Within PET-OMAD-S (machine-learned potential), the (11-20) surface of hexagonal CsMgCl3 (space group P63/mmc) (11.2 Å film) is found to have a surface energy γ of 0.15 J/m^2.
A neutral Se vacancy in SbSeI (space group Pnma) (24-atom cell) was studied in HSE06@PBE, where its calculated maximum bandgap in the neighbourhood of the Fermi energy equals 1.923 eV and its calculated highest occupied to lowest unoccupied eigenvalue gap equals 1.923 eV. Experiment gives undoped SbSeI (Pnma) a band gap of 1.7 eV (single crystal, indirect).
The (11$\bar{2}$0) facet of delafossite LaCuO$_2$ (7.7 Å slab) was studied in PBE, where its surface energy γ equals 0.67 J/m^2.
A Ge dopant on a Sb site (next to 1 Ga and 3 In) in In$_2$Ga$_3$As$_3$Sb$_2$ (space group P1) (on 1 of 6 sublattice sites) was studied in HSE06 (remark: doubtful), where its net magnetic moment of the simulation cell (spin only) equals 0.007 Bohr magnetons and its largest atomic spin magnetic moment equals 0.000 Bohr magnetons.
Within HSEsol, the (110) facet of zinc blende ZnSe (17.9 Å slab) is found to have a calculated direct gap E$_g$,dir of 2.632 eV. Experimentally, bulk ZnSe (cubic, F-43m) has a band gap of 2.67 eV (300 K).
A neutral In vacancy in Au$_3$Ag$_3$In$_2$ (space group P2) (32-atom simulation cell, with respect to the elemental phases) was studied in r2SCAN+D3(BJ) (remark: doubtful: it includes the strain energy of another functional's geometry), where its ΔE$_f$ equals 0.49 eV.
A sheet of YInCl2 (space group R3m) (1 layer) was studied in PBE+D3(BJ), where its calculated VBM–CBM gap equals 0.00 eV.
Within PET-OMat-S (machine-learned potential), a neutral Al antisite on the P site (site 2 of 2) in In$_3$Al$_2$P$_2$As$_3$ (space group Cm) (30-atom simulation cell, with respect to the elemental phases) is found to have a ΔE$_f$ of 2.79 eV.
The (100) surface of HfTiN (space group Pmn21) (4.7 Å film) was studied in PET-OMat-S (machine-learned potential), where its surface energy γ equals 2.26 J/m^2.
Within SCAN, neutral H in an interstitial position in GeSi$_2$N$_4$ (space group P2$_1$/m) (28-atom simulation cell, with respect to the elemental phases) (remark: doubtful: it includes the strain energy of another functional's geometry) is found to have a ΔE$_f$ of 3.05 eV.
Within optB88-vdW, the (110) surface of CoRhAl2 (space group P4/mmm) (6.2 Å film) is found to have a N(E) within ~0.2 eV of E$_F$ of 0.632 states/eV per atom, a spin polarization around the Fermi energy of -7.03 % and a largest atomic spin magnetic moment of 0.155 Bohr magnetons.
Within PBEsol, the (100) facet of CuMnAs (space group P4/nmm) (5.3 Å slab) (remark: not the ground state) is found to have a N(E) within ~0.2 eV of E$_F$ of 0.652 states/eV per atom, a spin polarization around the Fermi energy of -16.60 % and a largest atomic spin magnetic moment of 3.251 Bohr magnetons.
A W dopant on a Hf site in HfZr$_3$CN$_3$ (space group Pmmm) (on 1 of 4 sublattice sites) was studied in PBE, where its N(E) within ~0.4 eV of E$_F$ equals 0.284 states/eV per atom.
The (10$\bar{1}$0) facet of wurtzite gallium(III) nitride (space group P6$_3$mc) (8.4 Å slab) was studied in HSE06@PBE, where its conduction band minimum below the vacuum level equals 3.89 eV. Experiment gives it an electron affinity of 4.06 eV ((10-10) face, scanning tunnelling spectroscopy in vacuum).
The (010) facet of Al$_4$P$_2$AsSb (space group Cm) (6.1 Å slab) was studied in PBE+D3(BJ), where its conduction band minimum below the vacuum level equals 4.90 eV.
In substituting for Ga (site 1 of 2) in GaSe (space group P-6m2) (1 in 16) was studied in HSE03, where its calculated maximum bandgap in the neighbourhood of the Fermi energy equals 1.406 eV and its calculated highest occupied to lowest unoccupied eigenvalue gap equals 1.406 eV. In the lab, undoped GaSe (hexagonal layered, P-6m2) shows a band gap of 2.01 eV (300 K, photoluminescence).
Within PBE, the (001) facet of KSbS$_2$ (space group C2/c) (5.9 Å slab) is found to have a surface energy γ of 0.12 J/m^2.
Within PBE, the (110) surface of β-LiAl (space group Fd-3m) (4.5 Å film) (remark: doubtful) is found to have a N(E) within ~0.2 eV of E$_F$ of 0.325 states/eV per atom.
The (11-20) surface of ZrMoN2 (space group P-6m2) (7.5 Å film) was studied in PBE, where its N(E) within ~0.2 eV of E$_F$ equals 0.730 states/eV per atom.
Within PBE, a (110) film of AuPt (about 8 Å thick, with Al for the outermost Au) is found to have a N(E) within ~0.2 eV of E$_F$ of 0.420 states/eV per atom.
A Hf dopant on an Y site in yttrium hexaboride (YB$_6$) (space group Pm$\bar{3}$m) (on 1 of 8 sublattice sites) was studied in r2SCAN+rVV10 (remark: doubtful: it includes the strain energy of another functional's geometry), where its ΔE$_{sub}$ equals 3.90 eV.
The (110) surface of NiO (space group Fm-3m) (8.7 Å film) was studied in PBEsol (remark: not the ground state; doubtful), where its N(E) within ~0.2 eV of E$_F$ equals 0.999 states/eV per atom, its spin polarization around the Fermi energy equals -20.92 % and its largest atomic spin magnetic moment equals 0.733 Bohr magnetons.
Pb3SSeTe(100) (space group I4mm, No. 107) (film 4.4 angstroms in thickness) was studied in PBEsol, where its IP equals 4.87 eV.
The (010) surface of In2AlAsSb2 (space group Imm2) (13.2 Å film) was studied in HSE06@PBE, where its calculated direct gap E$_g$,dir equals 0.956 eV.